Calculated properties

Compound & Space group & Case & Functional & Theoretical band gap [eV] & expt. \\
\hline
tetragonal SrAg$_2$Zn$_2$(100) & P4/nmm, No. 129 & 4.5 Å thick film & HSE06 & 0.00 & - \\
In2GeTe & I-42d & - & HISS & 0.66 & - \\
monoclinic In$_2$Sn(001) & C2/m, No. 12 & 19.5 Å thick film & PBEsol & 0.00 & - \\
tetragonal Ti$_3$WIr$_2$(110) & P4/mmm, No. 123 & 8.8 Å thick film & optPBE-vdW & 0.00 & - \\
orthorhombic Mg$_5$SSe$_4$(010) & Immm, No. 71 & 8.1 Å thick film & HLE17 & 2.57 & - \\
rhombohedral TiCr$_3$Te$_8$ & R-3m, No. 166 & 2D sheet, 1 ML & PBEsol+DMFT & 0.00 & - \\
RaTe (radium telluride) & - & (110)-cut slab, thickness of about 13 Å, with substitution of the outermost Ra by Sr & HSE06 & 2.01 & - \\
Ba$_2$Cu$_2$O$_3$ & - & (100)-cut slab, about 13 Å thick, orientation given in the ordered crystal's axes, with lead in place of the outermost barium & HISS & 2.31 & - \\
orthorhombic CdZn$_4$Se$_3$Te$_2$(010) & Imm2, No. 44 & 8.4 Å thick film & N12-SX & 2.17 & - \\
monoclinic Ti$_2$Sn$_3$S$_4$Se$_6$ & Cm, No. 8 & 2D sheet, 2 layers thick & HSE06+D3(BJ) & 0.98 & - \\
tetragonal YPdBC(100) & P4/nmm, No. 129 & 5.6 Å thick film & HSE06 & 0.00 & - \\
TiMoAl$_4$ & - & (001)-cut slab, ~12 Å slab cut parallel to {001} of the tetragonal parent structure, with Cu occupying the outermost Ti sites & HSE06 & 0.00 & - \\
rhombohedral AgAlSe$_2$ (silver aluminum selenide) & R-3m, No. 166 & - & r²SCAN & 1.36 & AgAlSe2 (I-42d): band gap 2.55 eV \\
MgPtCuIn & F-43m & (110) surface, 9.0 Å film & PBEsol & 0.00 & - \\
monoclinic In$_6$GaBi$_2$(001) & C2/m, No. 12 & 7.9 Å thick film & LDA & 0.00 & - \\
cubic CaTiF$_6$ (calcium hexafluorotitanate) & Fm-3m, No. 225 & (001) face, 4.1 Å thick film & HISS & 7.90 & - \\